Task: estimate the HSE06 hybrid DFT result for Al substituting for Tl in Sr2TlSbO6 (space group R-3) (1 in 4).
Answer: theoretical largest gap near EF 2.724 eV and theoretical gap between the highest occupied and lowest unoccupied levels 2.724 eV

Q: What does SCAN+rVV10 give for triclinic La₂W₂O₉?
A: The theoretical largest gap near EF is 3.418 eV and the theoretical gap between the highest occupied and lowest unoccupied levels is 3.418 eV.

Q: What does r2SCAN meta-GGA give for K2Li2SSe (space group P4mm)?
A: The theoretical largest gap near EF is 3.438 eV and the theoretical gap between the highest occupied and lowest unoccupied levels is 3.438 eV.

Task: estimate the r2SCAN meta-GGA result for a substitutional P impurity at the Sb site in triclinic RbSbF₃Br (space group P1̄, #2) (1/6 substitution).
Answer: theoretical largest gap near EF 4.144 eV and theoretical gap between the highest occupied and lowest unoccupied levels 4.144 eV

Task: estimate the HSE06 hybrid DFT result for In7Te10 (space group R32).
Answer: theoretical largest gap near EF 1.764 eV and theoretical gap between the highest occupied and lowest unoccupied levels 1.764 eV

Q: What does r2SCAN meta-GGA give for a substitutional Tl impurity at the Hg site in wurtzite-stannite Cu₂HgSiSe₄ (1/4 substitution)?
A: The theoretical largest gap near EF is 0.365 eV and the theoretical gap between the highest occupied and lowest unoccupied levels is 0.000 eV.

Task: estimate the HSE06 hybrid DFT result for monoclinic Ga₂Al₄AsSb₅ (space group C2, #5).
Answer: theoretical largest gap near EF 1.414 eV and theoretical gap between the highest occupied and lowest unoccupied levels 1.414 eV

In experiments on MgB7 (Imma), the band gap is 1.9 eV (single crystal, UV-vis spectroscopy).
Q: What does BEEF-vdW give for MgB7 (space group Imma)?
A: The theoretical largest gap near EF is 1.517 eV and the theoretical gap between the highest occupied and lowest unoccupied levels is 1.517 eV.

Task: estimate the HISS result for neutral Zr on the Hf site in monoclinic HfZrSe₃Te (space group C2/m, #12) (supercell of 36 atoms).
Answer: theoretical largest gap near EF 0.642 eV and theoretical gap between the highest occupied and lowest unoccupied levels 0.642 eV

Task: estimate the r2SCAN meta-GGA result for a substitutional O impurity at the S site in tetragonal AgCd₂TlS₄ (space group I4̄2m, #121) (1/16 substitution).
Answer: theoretical largest gap near EF 0.494 eV and theoretical gap between the highest occupied and lowest unoccupied levels 0.419 eV

Task: estimate the HSE06 hybrid DFT result for a substitutional Pt impurity at the Hf site in scheelite-type HfGeO₄ (1/4 substitution).
Answer: theoretical largest gap near EF 3.557 eV and theoretical gap between the highest occupied and lowest unoccupied levels 3.557 eV

Task: estimate the r2SCAN meta-GGA result for a neutral Y vacancy in rhombohedral Y₂CS (space group R3̄m, #166) (supercell of 28 atoms).
Answer: theoretical largest gap near EF 0.575 eV and theoretical gap between the highest occupied and lowest unoccupied levels 0.000 eV

Measurements on undoped BiSeI (SbSI type, Pnma) find a band gap of 1.32 eV.
Q: What does HSE06+D3(BJ) give for a substitutional Sn impurity at the Bi site in monoclinic BiSeI (space group P2₁/m, #11) (doped with 12.5% tin)?
A: The theoretical largest gap near EF is 0.947 eV and the theoretical gap between the highest occupied and lowest unoccupied levels is 0.000 eV.

Task: estimate the HSE06 hybrid DFT result for a neutral Te vacancy (site 4 of 8) in rhombohedral ordered Cd₀.₅Zn₀.₅Te (space group R3m, #160) (supercell of 48 atoms).
Answer: theoretical largest gap near EF 1.594 eV and theoretical gap between the highest occupied and lowest unoccupied levels 1.594 eV

Task: estimate the DFT (PBEsol) result for a substitutional C impurity at the P site (site 1 of 4) in tetragonal InAl₆P₇ (space group I4̄m2, #119) (1/14 substitution).
Answer: theoretical largest gap near EF 1.198 eV and theoretical gap between the highest occupied and lowest unoccupied levels 0.000 eV

Task: estimate the HSE06 hybrid DFT result for a substitutional Te impurity at the As site in tetragonal Al₃AsSb₂ (space group I4̄m2, #119) (1/9 substitution).
Answer: theoretical largest gap near EF 1.617 eV and theoretical gap between the highest occupied and lowest unoccupied levels 0.000 eV

Experiment gives undoped AgP2BiS6 (P-1) a band gap of 1.7 eV (powder, 295 K, diffuse reflectance).
Task: estimate the HSE06 hybrid DFT result for a substitutional Se impurity at the S site (site 2 of 6) in triclinic AgP₂BiS₆ (space group P1̄, #2) (1/24 substitution).
Answer: theoretical largest gap near EF 1.991 eV and theoretical gap between the highest occupied and lowest unoccupied levels 1.991 eV

Measurements on Sn3O4 (P21/c) find a band gap of 2.61 eV (nanostructure, diffuse reflectance).
Q: What does HSE12s give for monoclinic Sn₃O₄ (space group P2₁/c, #14)?
A: The theoretical largest gap near EF is 2.425 eV and the theoretical gap between the highest occupied and lowest unoccupied levels is 2.425 eV.

Q: What does HSE06 hybrid DFT give for Mg4SnSiO8 (space group C2/m)?
A: The theoretical largest gap near EF is 5.003 eV and the theoretical gap between the highest occupied and lowest unoccupied levels is 5.003 eV.

Experiment gives undoped WSe2 (P63/mmc) a band gap of 1.2 eV (indirect).
Task: estimate the r2SCAN0 result for a substitutional C impurity at the Se site in 2H-WSe₂ (1/16 substitution).
Answer: theoretical largest gap near EF 0.833 eV and theoretical gap between the highest occupied and lowest unoccupied levels 0.833 eV

Task: estimate the DFT (PBEsol) result for orthorhombic BaYCuTe₃ (space group Cmcm, #63).
Answer: theoretical largest gap near EF 0.366 eV and theoretical gap between the highest occupied and lowest unoccupied levels 0.366 eV

Q: What does HSE06 hybrid DFT give for triclinic Ag₄In₂B₂PSe₇ (space group P1, #1) (close dopant pair)?
A: The theoretical largest gap near EF is 1.270 eV and the theoretical gap between the highest occupied and lowest unoccupied levels is 0.000 eV.

Q: What does HISS give for a neutral Te vacancy in tetragonal Hg₄SSeTe₂ (space group I4̄2m, #121) (supercell of 32 atoms)?
A: The theoretical largest gap near EF is 0.660 eV and the theoretical gap between the highest occupied and lowest unoccupied levels is 0.660 eV.

Q: What does DD-RSH-CAM give for a neutral Ba vacancy (site 1 of 2) in orthorhombic Ba₃Ti₂PbO₉ (space group Amm2, #38) (supercell of 30 atoms) (remark: doubtful: the moment doesn't fit the electron count, so bands are partly filled on this k-mesh)?
A: The theoretical largest gap near EF is 0.828 eV, the theoretical gap between the highest occupied and lowest unoccupied levels is 0.000 eV, the net magnetic moment of the simulation cell (spin only) is 1.5 Bohr magnetons and the highest spin magnetic moment among all atomic sites is 0.631 Bohr magnetons.

Task: estimate the HSE06 hybrid DFT result for tetragonal Rb₄HfTe₄ (space group I4̄2m, #121).
Answer: theoretical largest gap near EF 3.136 eV and theoretical gap between the highest occupied and lowest unoccupied levels 3.136 eV

Task: estimate the HSE06 hybrid DFT result for Br substituting for S (site 4 of 4) in Pb2SnS2Se (space group Pm) (1 in 8).
Answer: theoretical largest gap near EF 0.219 eV and theoretical gap between the highest occupied and lowest unoccupied levels 0.000 eV

Task: estimate the HSE06 hybrid DFT result for a substitutional As impurity at the C site in tetragonal Al₂CS (space group P4̄m2, #115) (1/8 substitution).
Answer: theoretical largest gap near EF 1.220 eV and theoretical gap between the highest occupied and lowest unoccupied levels 0.000 eV

Task: estimate the DD-r2SCANH result for Sn substituting for Pb in BaPbTi2O6 (space group Amm2) (1 in 4).
Answer: theoretical largest gap near EF 3.457 eV and theoretical gap between the highest occupied and lowest unoccupied levels 3.457 eV

Task: estimate the DFT (PBEsol) result for triclinic Ge₇S₃Se₂Te₂ (space group P1, #1).
Answer: theoretical largest gap near EF 0.353 eV and theoretical gap between the highest occupied and lowest unoccupied levels 0.353 eV

Q: What does r2SCAN+D3(BJ) give for In4Ga2TeSe5 (space group P3m1)?
A: The theoretical largest gap near EF is 0.634 eV and the theoretical gap between the highest occupied and lowest unoccupied levels is 0.634 eV.

Task: estimate the HSE06+D3(BJ) result for a substitutional N impurity at the S site (site 3 of 4) in trigonal TiSn₃S₈ (space group P3̄m1, #164) (1/24 substitution).
Answer: theoretical largest gap near EF 1.341 eV, theoretical gap between the highest occupied and lowest unoccupied levels 1.341 eV, net magnetic moment of the simulation cell (spin only) 1 Bohr magnetons and highest spin magnetic moment among all atomic sites 0.597 Bohr magnetons

When undoped ScNbO4 (monoclinic wolframite-type, P2/c) is measured, the band gap is 4.8 eV (powder, UV-vis diffuse reflectance).
Q: What does LC-ωPBE give for a substitutional Ag impurity at the Nb site in wolframite-type ScNbO₄ (space group P2/c, #13) (1/4 substitution) (remark: doubtful)?
A: The theoretical largest gap near EF is 7.328 eV.